Simulation summary

formula & space group & case & theory & remark & theoretical E$_{g}$ (G0W0) [eV] & measured \\
\hline
NdCsTe$_{2}$ & #194 & - & G0W0@r2SCAN & 4f levels left out & 2.63 & - \\
InZn$_{2}$Li$_{4}$SbS$_{8}$ & #16 & - & G0W0@r2SCAN & - & 3.38 & - \\
NaYP2S6 & C2 & - & G0W0@r2SCAN & - & 4.19 & - \\
CaBiSbO6 & P312 & - & G0W0@r2SCAN & - & 3.77 & - \\
As2Te2Se & R-3m & - & G0W0@r2SCAN & - & 0.68 & As2Te2Se (amorphous): optical gap 1.2 eV (absorption gap extrapolated to 0 K) \\
CaBaTe$_{2}$ & #166 & - & G0W0@r2SCAN & - & 2.93 & - \\
ZnN$_{6}$ & #5 & - & G0W0@r2SCAN & - & 6.51 & - \\
ScMgTmCS$_{2}$ & #156 & against: TiO2 & G0W0@r2SCAN & 4f levels left out & 1.42 & - \\
TiTeO$_{5}$ & #14 & - & G0W0@r2SCAN & - & 4.01 & - \\
Li$_{2}$Si$_{4}$O$_{9}$ & #37 & - & G0W0@r2SCAN & - & 9.23 & - \\
Y$_{3}$RbF$_{10}$ & #225 & - & G0W0@r2SCAN & - & 11.26 & - \\
Al$_{3}$SbTe$_{3}$ & #25 & - & G0W0@r2SCAN & - & 1.89 & - \\
RbCsTe & #216 & - & G0W0@r2SCAN & - & 3.54 & - \\
tetragonal CdP$_{2}$ & - & - & G0W0@r2SCAN & - & 2.20 & band gap 2.02 eV (single crystal, 293 K) \\
CsAt & Pm-3m & - & G0W0@r2SCAN & - & 5.16 & - \\
BiLu$_{2}$Ba$_{3}$Li$_{3}$O$_{9}$ & #20 & - & G0W0@r2SCAN & - & 4.13 & - \\
MgCO$_{3}$ & #62 & atoms: as cut & G0W0@r2SCAN & - & 8.61 & - \\
AlNdBa$_{2}$O$_{5}$ & #4 & - & G0W0@r2SCAN & 4f levels left out & 6.01 & - \\
Bi2O3 & Cmcm & - & G0W0@r2SCAN & - & 3.57 & Bi2O3 (phase not stated): band gap 2.8 eV (n-type electrode) \\
Cs6Li5AlAs2Te2Se2 & Pma2 & - & G0W0@r2SCAN & - & 2.55 & - \\
ZrMgLa$_{2}$O$_{6}$ & #14 & against: GaAs & G0W0@r2SCAN & - & 7.16 & - \\
AlY$_{2}$O$_{4}$Cl & #57 & - & G0W0@r2SCAN & - & 6.99 & - \\
Ge$_{2}$Se$_{3}$S & #3 & - & G0W0@r2SCAN & - & 2.27 & - \\
AlKTe$_{2}$ & #43 & against: water & G0W0@r2SCAN & - & 3.66 & - \\